When a neutral Br-site vacancy (VBr) in ordered KCl₀.₆Br₀.₄ (C2/m) (30-atom cell) is calculated with PBE, the average outward breathing displacement of the defect's nearest neighbours is -0.013 angstrom and the largest atomic shift in the host crystal is 0.023 angstrom.
When a (110)-oriented chalcopyrite AgGaSe₂ surface (I-42d) (6.3 Å film) is calculated with vdW-DF2, the IP is 5.99 eV.
We ran PBEsol on Ga₄Al₂Sb₃N₃ (Pm) and found that its average nearest-neighbor distance around Sb (CN = 4) is 2.980 angstrom.
We ran optB88-vdW on a (100)-oriented In₂GaAs₃ surface (I-4m2) (8.4 Å film) (remark: doubtful: it includes the strain energy of another functional's geometry) and found that its surface energy is 0.61 J/m2.
When a neutral H interstitial in NbMoTe4 (P-6m2) (24-atom cell) is calculated with optB88-vdW, the average DOS within approximately ±0.4 eV of the Fermi level is 0.343 states/eV per atom.
We ran PBEsol on a (100)-oriented α-cristobalite SiO₂ surface (P4₁2₁2) (10.1 Å film) and found that its electron affinity χ is 4.78 eV. Experimentally, SiO2 (phase not stated) has an electron affinity of 0.9 eV.
We ran PBEsol on a neutral Zn vacancy (site 3 of 3) in MgCd3Zn4O8 (Cm) (32-atom cell, from the pure elements) and found that its energy of formation is 5.70 eV.
When a (111)-oriented Al surface (Fm-3m) (16.2 Å film) is calculated with LDA, the surface energy is 0.98 J/m2. Measurements on Al (Fm-3m) find a mean surface energy of 1.08 J/m² (solid at melting point).
When double perovskite Ba₂YNbO₆ is calculated with TPSS, the theoretical maximum bandgap in the neighbourhood of the Fermi energy is 3.031 eV and the theoretical energy separation between the highest filled and lowest empty states is 3.031 eV. Measurements on Ba2YNbO6 (Fm-3m) find a band gap of 3.8 eV (powder, diffuse reflectance).
When MnNbO4 (Cmmm) is calculated with PBEsol, the cell length a is 6.464 angstrom, the unit-cell parameter b is 6.897 angstrom and the unit cell dimension c is 2.955 angstrom.
When a Mn substitutional on Ti (MnTi) in rock salt TiC (1 in 16) is calculated with r2SCAN, the average DOS within approximately ±0.4 eV of the Fermi level is 0.137 states/eV per atom, the spin polarisation of the electronic states near the Fermi level is -0.51 %, the cell spin magnetic moment is 2.737 μ_B and the largest atomic spin magnetic moment is 2.481 μ_B.
When a (100)-oriented BiVO₄ surface (P4/nbm) (11.2 Å film) is calculated with r²SCAN+rVV10, the electron affinity χ is 5.32 eV.
We ran SevenNet-l3i5 (machine-learned potential) on a (100)-oriented BaCdPF surface (P4/nmm) (8.6 Å film) and found that its surface energy is 0.48 J/m2.
We ran PBE on a (010)-oriented TaNbO₅ surface (P2₁/m) (7.7 Å film) (remark: doubtful: it includes the strain energy of another functional's geometry) and found that its surface energy is 0.56 J/m2.
We ran PBE on Cs₅Sr₂Bi₃ (I4/mmm) and found that its ω_max(Γ) of the simulation cell is 103.8 1/cm.
When BIn₃Sb₂As₂ (Amm2) is calculated with PET-OMAD-S (machine-learned potential), the formation enthalpy is 0.14 eV/atom.
When a (11-20)-oriented ZnSiN₂ surface (R3m) (9.3 Å film) is calculated with HSE06@PBE, the IP is 6.41 eV.
We ran LAK on a neutral H interstitial in HfTiO4 (P-421m) (24-atom cell) (remark: doubtful) and found that its cell spin magnetic moment is 1 μ_B and its largest atomic spin magnetic moment is 0.373 μ_B.
We ran r²SCAN+rVV10 on the (010) surface of In2GaSb3 (Imm2) (6.8 Å film) and found that its electron affinity χ is 4.50 eV.
When the (11-20) surface of ZnSiAsBi (R3m) (4.2 Å film) is calculated with PET-OMAD-S (machine-learned potential), the surface energy is 0.50 J/m2.
We ran r2SCAN on Mg2PbO4 (Fd-3m) (remark: doubtful: it includes the strain energy of another functional's geometry) and found that its formation enthalpy is -2.18 eV/atom.
We ran PBE on Ru substituting for Ir in TiIrO4 (Cmmm) (1 in 4) and found that its cell length a is 6.491 angstrom, its unit-cell parameter b is 6.538 angstrom, its unit cell dimension c is 3.078 angstrom, its ⟨d⟩ from the doped site to its 6 NNs is 1.983 angstrom and its volume change per atom is -0.251 %.
When a (110)-oriented ordered Sr₀.₅Ca₀.₅ surface (P4/mmm) (8.6 Å film) is calculated with AM05, the surface energy is 0.42 J/m2.
When a neutral N interstitial in Fe2Ni (I4/mmm) (27-atom cell) is calculated with PBE, the largest atomic shift in the host crystal is 0.098 angstrom.